Simulation summary

Ga4ZnP4S (No. 160) by HSE06 hybrid DFT → computed min. direct gap 2.35 eV, computed band gap including spin-orbit coupling 2.25 eV, crystallographic density Dx 4.07 g/cc, ΔE vs. competing phases 16 meV/atom
GaScCaO4 (No. 62) by HSE06 hybrid DFT → computed min. direct gap 5.45 eV, crystallographic density Dx 4.73 g/cc, ΔE vs. competing phases 40 meV/atom
GaCd2CuS4 (No. 8) by HSE06 hybrid DFT → computed min. direct gap 1.14 eV
Sm2GeO5 (P21/c) by HSE06 hybrid DFT (remark: 4f levels left out) → computed min. direct gap 5.66 eV
dibismuth triselenide (Bi2Se3) (No. 70) by HSE06 hybrid DFT → computed min. direct gap 1.06 eV; vs experiment: Bi2Se3 (quintuple-layer structure, R-3m): band gap = 0.3 eV (ARPES)
MgCd4O5 (C2/m) by HSE06 hybrid DFT → computed min. direct gap 1.80 eV, crystallographic density Dx 7.47 g/cc, ΔE vs. competing phases 44 meV/atom
Na2Pt (Pn-3m) by HSE06 hybrid DFT → computed min. direct gap 1.69 eV, computed band gap including spin-orbit coupling 1.29 eV
AgTiO5As (No. 33) by HSE06 hybrid DFT → computed min. direct gap 4.08 eV
TaTi5Hf5CoCa4O28 (No. 1) by HSE06 hybrid DFT → computed min. direct gap 4.33 eV, computed band gap including spin-orbit coupling 4.28 eV
Mg5Ca3LiP5S (No. 156) by HSE06 hybrid DFT → computed min. direct gap 2.85 eV, crystallographic density Dx 2.29 g/cc, ΔE vs. competing phases 13 meV/atom
HgAg2SiS4 (No. 82) by HSE06 hybrid DFT → computed min. direct gap 2.16 eV
Sb2OSe2 (No. 12) by HSE06+D3 → computed min. direct gap 1.31 eV, computed band gap including spin-orbit coupling 1.19 eV, crystallographic density Dx 6.28 g/cc, ΔE vs. competing phases 8 meV/atom
orthorhombic perovskite scandium orthoaluminate by HSE06 hybrid DFT → computed min. direct gap 6.74 eV
Co2BeO4 (No. 227) by r2SCAN meta-GGA → computed min. direct gap 1.78 eV
Hf4O5N2 (No. 108) by HSE06 hybrid DFT → computed min. direct gap 4.13 eV
AlIn2Ag3O6 (No. 12) by HSE06 hybrid DFT → computed min. direct gap 2.08 eV, computed band gap including spin-orbit coupling 2.02 eV